Calculated properties

lithium hexafluorostannate (P-31m, No. 162) by HSE06 => calculated band gap 7.9 eV
Rb₂MgBr₄ (I4/mmm, No. 139) by r2SCAN+rVV10 => calculated band gap 4.5 eV
Zn₂SbBF₄ (Pna2₁, No. 33) by r2SCAN+rVV10 => calculated Kane energy of the transition across the least direct gap 0.00 eV
NaZnP (Pnma, No. 62) by optB86b-vdW => volume 18 Å³ per atom
Cs₄Zr₃Se₁₄ (C2/c, No. 15) by r2SCAN+rVV10 => volume 33 Å³ per atom [experiment: volume 31.93 Å³/atom (153 K, diffraction)]
Co₂AlGe₂ (P-3m1, No. 164), compare: mixture by PBE against the same mixture => energy in PBE above the mixture of its competing phases 30 meV per atom
niobium oxytribromide (Ama2, No. 40) by r2SCAN+rVV10 => hole mass in the heaviest direction 11.76 mₑ, holes' distance to the next band at their edge 0.84 eV, electrons' least distance to the next band, among the states near their edge 0.16 eV, holes' least distance to the next band, among the states near their edge 0.14 eV, electron mass in the lightest direction within the layers 0.85 mₑ, ratio of the heaviest to the lightest electron mass within the layers 5.1
α-sodium cobalt oxide by r²SCAN => energy of formation -1.6 eV per atom